* yttrium sesquisulfide (Y2S3) (space group Pnma): HSE06 calculated band gap 1.4 eV [lab value: Y2S3 (monoclinic, P21/m): band gap 2.58 eV]
* Li2AgF5 (space group C2/c): HSE06 calculated band gap 2.2 eV
* ZnBe3Te4 (space group P-43m): r²SCAN+rVV10 calculated band gap 2.2 eV
* SrAgSF (space group P4/nmm): HSE06 calculated band gap 2.3 eV
* YMoF6 (space group R-3): HSE06 calculated band gap 4.4 eV
* ludwigite (Mg2FeO2(BO3)): HSE06 calculated band gap 3.4 eV
* Zn4Se3S (space group I-42m): HSE06 calculated band gap 2.6 eV
* Zr2N2S (space group P-3m1): HSE06 calculated band gap 1.4 eV [lab value: Zr2N2S (P63/mmc): optical gap 2.9 eV (film, nanostructure, 99 nm, ellipsometry)]
* Na3AlAs2 (space group Ibam): HSE06 calculated band gap 1.6 eV
* Cd3BeS4 (space group I-42m): GW (G0W0 from HSE06) calculated band gap 3.3 eV
* triarsenic acid (H5As3O10) (space group P-1): r²SCAN+rVV10 calculated band gap 4.2 eV
* thallium gallium selenide (TlGaSe2) (space group I4/mcm): HSE06 calculated band gap 0.9 eV [lab value: TlGaSe2 (C2/c): band gap 1.93 eV (indirect)]
* CrTi2O5 (space group C2/c): HSE06 calculated band gap 0.6 eV
* Ta2VO6 (space group P4_2/mnm): HSE06 calculated band gap 1.6 eV
* Sr2MgTeO6 (space group C2/m): r2SCAN calculated band gap 3.5 eV
* Bi3SbS6 (space group P2_1/m): HSE06 with spin-orbit coupling calculated band gap 1.2 eV
* Ag2S3 (space group C2/c): HSE06 calculated band gap 2.2 eV
* actinium mononitride (AcN) (space group P6_3mc), start: HSE06: GW (G0W0 from HSE06) calculated band gap 1.2 eV
* Pb4TiO6 (space group Cc): G0W0 with spin-orbit coupling calculated band gap 3.3 eV
* Li4BaAs2 (space group R-3m): HSE06 calculated band gap 1.2 eV
* IrAsTe (space group P2_13): HSE06 calculated band gap 1.5 eV
* rock salt tin(II) sulfide: HSE06 (remark: without spin-orbit coupling) calculated band gap 0.0 eV [lab value: SnS (orthorhombic distorted rocksalt): band gap 1.1 eV]
* ordered Na0.75Li0.25S (space group P-6m2): HSE06 calculated band gap 2.2 eV
* Ag2InGaTe4 (space group I-4): HSE06 calculated band gap 1.1 eV [lab value: AgGa0.5In0.5Te2 (alloy, I-42d): band gap 1.16 eV (film, 295 K, optical absorption edge)]
* ordered W0.75Mo0.25 (space group Fm-3m): HSE06 calculated band gap 0.0 eV
* Th3Bi2N2 (space group C2/m): HSE06 calculated band gap 0.0 eV
* Ba2AgScO4 (space group P4/mmm): DD-r²SCANH with spin-orbit coupling calculated band gap 3.8 eV
* HoTiO3Cl (space group C2/m): r²SCAN+rVV10 (remark: 4f levels left out) calculated band gap 3.6 eV
* Bi8Se3 (space group R-3m): HSE06+D3 calculated band gap 0.0 eV
* NaPb2S3 (space group Immm): r2SCAN calculated band gap 0.0 eV
* Sr3Sc2O6 (space group I4/mmm): HSE06 calculated band gap 4.0 eV
* silver indium ditelluride (AgInTe2) (space group I-42d): QSGW calculated band gap 1.3 eV [lab value: band gap 0.96 eV]